Simulation summary

Compound	Space group	Functional	Remark	Result	expt.
Hf3O	R-3c	the RPA on formation and cohesion (on r2SCAN's orbitals)	-	formation energy by the RPA -1.41 eV per atom; cohesive energy by the RPA 6.79 eV per atom	-
B2CS2Si	R3m	the RPA on formation and cohesion (on r2SCAN's orbitals)	-	formation energy by the RPA -0.43 eV per atom; cohesive energy by the RPA 5.14 eV per atom	-
delafossite CuScO2	R-3m	the RPA on formation and cohesion (on r2SCAN's orbitals)	-	formation energy by the RPA -2.63 eV per atom; cohesive energy by the RPA 5.66 eV per atom	-
H4LaY	P4/mmm	the RPA on formation and cohesion (on r2SCAN's orbitals)	-	formation energy by the RPA -0.70 eV per atom	-
As2Cu3	P-421m	the RPA on formation and cohesion (on r2SCAN's orbitals)	-	formation energy by the RPA 0.06 eV per atom; cohesive energy by the RPA 3.02 eV per atom	-
NTi3	P6322	the RPA on formation and cohesion (on r2SCAN's orbitals)	from hcp Ti	formation energy by the RPA -0.97 eV per atom	-
AsCa4S4Sc	I4/mmm	the RPA on formation and cohesion (on r2SCAN's orbitals)	from grey As	formation energy by the RPA -2.21 eV per atom	-
rock-salt CaS	Fm-3m	the RPA on formation and cohesion (on r2SCAN's orbitals)	-	formation energy by the RPA -2.45 eV per atom; cohesive energy by the RPA 4.60 eV per atom	formation enthalpy = -480 kJ/mol (298 K), cohesive energy = 925 kJ/mol (heats of formation)
Ru7Si8	R3	the RPA on formation and cohesion (on r2SCAN's orbitals)	-	formation energy by the RPA -0.51 eV per atom; cohesive energy by the RPA 5.96 eV per atom	-
CaCu4Mg	F-43m	the RPA on formation and cohesion (on r2SCAN's orbitals)	-	formation energy by the RPA -0.12 eV per atom; cohesive energy by the RPA 2.78 eV per atom	-
chalcopyrite MgSiAs2	I-42d	the RPA on formation and cohesion (on r2SCAN's orbitals)	from grey As	formation energy by the RPA -0.41 eV per atom	-
Mn3N	P6322	the RPA on formation and cohesion (on r2SCAN's orbitals)	from α-Mn	formation energy by the RPA -0.24 eV per atom	Mn3N (phase not stated): formation enthalpy = -31.2 kcal/mol (298 K)
IrSi4Zr4	C2/m	the RPA on formation and cohesion (on r2SCAN's orbitals)	from hcp Zr	formation energy by the RPA -0.99 eV per atom	-
Al3BC4Si	R3m	the RPA on formation and cohesion (on r2SCAN's orbitals)	-	formation energy by the RPA -0.20 eV per atom; cohesive energy by the RPA 5.55 eV per atom	-
gamma-Si3N4	Fd-3m	the RPA on formation and cohesion (on r2SCAN's orbitals)	-	formation energy by the RPA -1.07 eV per atom; cohesive energy by the RPA 5.71 eV per atom	formation enthalpy = -776 kJ/mol (powder, oxide melt drop solution calorimetry); Si3N4 (α, P31c): cohesive energy = 3993.2 kJ/mol
Ga2PRh4	P4/mmm	the RPA on formation and cohesion (on r2SCAN's orbitals)	-	formation energy by the RPA -0.59 eV per atom; cohesive energy by the RPA 5.08 eV per atom	-